Simulation summary

crystal; symmetry; case; method; remark; result; experimental value
ordered TiSe1.5Te0.5; P-6m2; +2.4% uniaxial strain along [0001], other dimensions held; rev-vdW-DF2; -; "density of states within about 0.4 eV of the Fermi level 0.675 states/eV per atom; energy relative to the unstrained cell 1.176 meV/atom; uniaxial stress, positive in tension 0.857 GPa"; -
PbNiH6; R-3m; -2.4% biaxial strain in the (10-10) plane; DFT (PBEsol); -; "energy relative to the unstrained cell 3.151 meV/atom; mean in-plane stress, positive in tension -2.355 GPa"; -
germanium diselenide; I-42d; -; hybrid DFT (HSE06); -; calculated band gap 2.65 eV; GeSe2 (amorphous): optical gap 2.1 eV (298 K)
BaSrNb4O12; P2/m; -; DFT (PBEsol); doubtful; hole mass (harmonic mean over directions) 1.725 m_e; -
Al5Co4Mo; P4/mmm; +2.4% biaxial strain in the (001) plane, other dimensions held; r²SCAN+SOC; -; "density of states within about 0.2 eV of the Fermi level 0.614 states/eV per atom; energy relative to the unstrained cell 18.44 meV/atom; mean in-plane stress, positive in tension 9.678 GPa"; -
MoTiSi6C8; R3m; at 10 GPa; GFN1-xTB (tight binding); -; density of states within about 0.4 eV of the Fermi level 0.369 states/eV per atom; -
C4H3Cl2NS; P21/c; at 1.5 GPa; r²SCAN+D3(BJ); -; calculated smallest direct gap 3.170 eV; -
Ni4ZrHf2P4; I-42m; -; MACE-MPA-0 (machine-learned potential); without LO-TO splitting; top optical phonon 366 cm-1; -
cobalt phosphoselenide; P21/c; +2.4% biaxial strain in the (100) plane, other dimensions held; hybrid DFT (HSE06); doubtful: the step to a band edge, which was taken from another method's bands, may not hold here; calculated band gap 0.81 eV; -
SO2; Ima2; -; PET-MAD-S 1.6 (machine-learned potential); -; volume 23.2 Å³/atom; SO2 (Aea2): volume 18.45 Å³/atom (143 K, diffraction)
La3Cu; Cmcm; -; PET-OMat-S (machine-learned potential); -; energy of formation -0.09 eV/atom; -
Zn5SeTe4; Cm; +2% uniaxial strain along [001]; hybrid DFT (HSE06); -; calculated smallest direct gap 1.997 eV; -
AlIrZrCa; F-43m; -; DFT (r2SCAN); -; bulk modulus 127 GPa; -
C2H6N10O2; P-1; -2% biaxial strain in the (001) plane; r²SCAN+D3(BJ); doubtful; mean electron mass 4.02 m_e; -
BiZnPd5; P4/mmm; +2% biaxial strain in the (001) plane; DFT (r2SCAN); -; mean in-plane stress, positive in tension 1.589 GPa; -
HgCu2Sr2O2Se2; I4/mmm; -; hybrid DFT (HSE06); -; calculated band gap 0.00 eV; -
carbon diselenide; P42/mnm; +1.5% shear strain between [110] and [001]; LAK; -; calculated smallest direct gap 2.648 eV; -
Ag3Zr; Pm-3m; -; RPA@PBEsol; doubtful: it includes the strain energy of another functional's geometry; energy of formation 0.19 eV/atom; -
TaWSSe3; P-3m1; at 2 GPa; rVV10; -; volume 20.6 Å³/atom; -
PbSi6C3Ge4; R3m; -; DFT (PBEsol); -; volume 17.4 Å³/atom; -
Ni5TiSc4; P4/mmm; -; DFT (PBEsol); -; volume 14.8 Å³/atom; -
Co5CuIn6; Cmmm; -; DFT (PBEsol); -; volume 14.8 Å³/atom; -
PbBi2O6; P-31m; -; rSCAN; -; hole mass (harmonic mean over directions) 0.634 m_e; -
CdSn3O4; R-3m; -; vdW-DF; -; density of states within about 0.4 eV of the Fermi level 0.094 states/eV per atom; -
ordered Ga0.75Al0.25P0.25As0.75; Pmm2; -; r²SCAN+SOC; -; calculated smallest direct gap 1.384 eV; -
TaNbN2; Imm2; +0.8% biaxial strain in the (001) plane; PET-MAD-S 1.6 (machine-learned potential); -; "energy relative to the unstrained cell 2.710 meV/atom; mean in-plane stress, positive in tension 4.952 GPa"; -
wurtzite GaP; P63mc; +1.5% shear strain between [1-100] and [0001]; hybrid DFT (HSE06); -; calculated band gap 2.16 eV; GaP (P63mc): band gap 2.19 eV (nanostructure, film, 10 K, photoluminescence excitation)
ordered Hg0.6Zn0.4S0.2Te0.8; R3m; -; r²SCAN+rVV10; -; energy of formation -0.28 eV/atom; -
Ti2BiSb3; Fmm2; -0.5% biaxial strain in the (001) plane; vdW-DF; -; volume 24.3 Å³/atom; -
TlCsF2; Amm2; -; hybrid DFT (HSE06); -; calculated band gap 4.33 eV; -
In3RhCa4; Pmm2; -; DFT (PBEsol); doubtful: it relaxed to a cell whose proportions differ from the given one's by over 8%; density of states within about 0.2 eV of the Fermi level 0.527 states/eV per atom; -
ZrTaV6; Amm2; on the lattice of ZrTaNb6; hybrid DFT (HSE06); doubtful: a control may not isolate what it is meant to, or may not be quite as described; density of states within about 0.2 eV of the Fermi level 0.707 states/eV per atom; -